In experiments on PbS (Fm-3m), the formation enthalpy is -100.4 kJ/mol (298 K).
Task: estimate the PBE result for galena (lead sulfide).
Answer: formation energy -0.56 eV atom⁻¹

Q: What does PET-OMAD-S (machine-learned potential) give for monoclinic Hg$_{2}$AlIn$_{3}$Se$_{8}$ [C2, monoclinic]?
A: The formation energy is -0.49 eV atom⁻¹.

Q: What does PBE give for monoclinic IrPtSi$_{2}$ [P2$_{1}$/m, monoclinic]?
A: The formation energy is -0.74 eV atom⁻¹.

Q: What does PBEsol give for rhombohedral scandium aluminate (ScAlO$_{3}$) [R32, rhombohedral]?
A: The formation energy is -3.32 eV atom⁻¹.

Task: estimate the LDA result for hexagonal Pt$_{6}$GeSi$_{2}$ [P$\bar{6}$, hexagonal] (remark: doubtful: it includes the strain energy of another functional's geometry).
Answer: formation energy -0.55 eV atom⁻¹

Task: estimate the WC result for orthorhombic ScTaGe$_{4}$ [F222, orthorhombic] (remark: doubtful: it includes the strain energy of another functional's geometry).
Answer: formation energy -0.40 eV atom⁻¹

Task: estimate the PBE result for monoclinic CsVAs$_{2}$Te$_{7}$ [C2, monoclinic].
Answer: formation energy -0.17 eV atom⁻¹

Task: estimate the PET-MAD-S 1.6 (machine-learned potential) result for InAl2As3 [I-4m2].
Answer: formation energy -0.52 eV atom⁻¹

Q: What does LDA give for monoclinic Nb$_{2}$WVO$_{8}$ [P2/m, monoclinic]?
A: The formation energy is -2.68 eV atom⁻¹.

Q: What does PET-OMat-S (machine-learned potential) give for monoclinic Pt$_{3}$Ni$_{3}$Ge$_{2}$Si [Pm, monoclinic]?
A: The formation energy is -0.42 eV atom⁻¹.

Experiment gives LiH2OCl (Cmcm) a formation enthalpy of -712.5 kJ/mol (powder, 298.15 K, National Bureau of Standards evaluation of thermochemical measurements).
Task: estimate the PBE+D3 result for orthorhombic LiH$_{2}$OCl [Cmcm, orthorhombic].
Answer: formation energy -1.44 eV atom⁻¹

Task: estimate the LDA result for WMoSeTeS2 [P3m1] (remark: doubtful: it includes the strain energy of another functional's geometry).
Answer: formation energy -0.70 eV atom⁻¹

Q: What does r2SCAN+D3(BJ) give for tetragonal In$_{4}$AlP$_{2}$As$_{3}$ [I$\bar{4}$m2, tetragonal] (remark: doubtful: it includes the strain energy of another functional's geometry)?
A: The formation energy is -0.40 eV atom⁻¹.

Experiment gives Ge3N4 (phase not stated) a formation enthalpy of -63 kJ/mol.
Task: estimate the r2SCAN result for Ge3N4 [P31c].
Answer: formation energy -0.16 eV atom⁻¹

Q: What does PBE give for cubic Ba$_{2}$TiSnO$_{6}$ [Fm$\bar{3}$m, cubic]?
A: The formation energy is -2.67 eV atom⁻¹.

Q: What does PBE give for trigonal YSc$_{3}$Al$_{2}$N$_{6}$ [P3m1, trigonal]?
A: The formation energy is -1.53 eV atom⁻¹.

Task: estimate the revPBE+D3 result for monoclinic ordered Bi$_{2}$Se$_{0.5}$S$_{2.5}$ [Pm, monoclinic] (remark: doubtful: it includes the strain energy of another functional's geometry).
Answer: formation energy -0.44 eV atom⁻¹

Task: estimate the LDA result for tetragonal ordered Sc$_{0.6}$In$_{0.4}$N [I4/mmm, tetragonal] (remark: doubtful: it includes the strain energy of another functional's geometry).
Answer: formation energy -1.39 eV atom⁻¹

Task: estimate the MACE-MPA-0 (machine-learned potential) result for a two-dimensional crystal of 1T-vanadium ditelluride [P$\bar{3}$m1, trigonal] (1 layer) (remark: doubtful: it includes the strain energy of another functional's geometry).
Answer: formation energy -0.34 eV atom⁻¹

Q: What does PBE give for cubic Si$_{3}$As$_{4}$ [P$\bar{4}$3m, cubic]?
A: The formation energy is -0.01 eV atom⁻¹.

In the lab, VN (face centred cubic, Fm-3m) shows a formation enthalpy of -218 kJ/mol.
Task: estimate the PBEsol result for WC-type vanadium nitride (remark: doubtful: it includes the strain energy of another functional's geometry).
Answer: formation energy -1.39 eV atom⁻¹

Task: estimate the SCAN result for monoclinic ordered HfSe$_{1.25}$Te$_{0.75}$ [Cm, monoclinic] (remark: doubtful: it includes the strain energy of another functional's geometry).
Answer: formation energy -1.22 eV atom⁻¹

Task: estimate the MACE-MPA-0 (machine-learned potential) result for Cd2Sn3O8 [C2/m].
Answer: formation energy -1.63 eV atom⁻¹

In the lab, MoTe2 (P21/m) shows a formation enthalpy of -84 kJ/mol (powder, 298.15 K, quoted from O'Hare and Hope).
Q: What does PBE+D3(BJ) give for MoTe2 [P21/m]?
A: The formation energy is -0.25 eV atom⁻¹.